Calculated properties

Compound	Symmetry	Case	Method	Remark	Result	experimental value
V3Co	Pm-3n	on the lattice of V3Rh	DFT-PBE	-	net magnetic moment 0.00 μB/atom	-
trigonal HfZr2Si3C6	No. 157	-	RPBE	doubtful	mean electron effective mass 0.27 m_e	-
rhombohedral CuGaO2	No. 160	uniaxially strained by +0.5% along [1-100]	DFT-PBEsol	-	volume 11.9 Å³/atom	unstrained CuGaO2 (R-3m): volume = 11.32 Å³/atom (diffraction)
monoclinic Nb3WO8	No. 10	-	DFT-PBE	-	density of states within about 0.4 eV of the Fermi level 0.438 states/eV per atom	-
ordered WS1.5Se0.5	-	2D form	PBEsol+SOC	doubtful	ionization energy 5.15 eV	-
orthorhombic WO2Cl2	No. 26	uniaxially strained by -2% along [100]	PBE0@PBE	-	calculated band gap 3.95 eV	unstrained WO2Cl2 (Cc): band gap = 2.8 eV (UV-vis diffuse reflectance)
CdSn3O4	-	sheet, +2% uniaxial strain in its plane, at right angles to a shortest lattice vector	PW91	doubtful	electron affinity 2.71 eV	-
rhombohedral Hf3Si3N8	No. 146	-	RPBE	doubtful: it includes the strain energy of another functional's geometry	formation energy -0.86 eV/atom	-